DFT results

At the DFT-r2SCAN level, MoHf3S4Te2Se2 (space group Cm) shows an atomic volume of 24.7 Å³ per atom.

At the DFT-PBEsol level, Ni7Ca3SiGe (space group R3m) shows an atomic volume of 14.5 Å³ per atom.

According to PET-OMat-S (machine-learned potential), orthorhombic CrB has an atomic volume of 8.3 Å³ per atom. As measured, it has a volume of 8.50 Å³/atom (diffraction).

At the DFT-r2SCAN level, Mo2Ru3Co (space group Cm) shows an atomic volume of 13.8 Å³ per atom.

According to DFT-PBEsol, CrPd4 (space group I4/m) (remark: not the ground state) has an atomic volume of 14.3 Å³ per atom.

At the PET-MAD-S 1.6 (machine-learned potential) level, Al4NPAs2 (space group I-42m) shows an atomic volume of 18.4 Å³ per atom.

According to DFT-r2SCAN, Cu3Au-type Pt3Zn has an atomic volume of 14.8 Å³ per atom. Experiment gives it a volume of 14.75 Å³/atom (diffraction).

According to SevenNet-l3i5 (machine-learned potential), AlPdCoSc (space group F-43m) has an atomic volume of 15.0 Å³ per atom.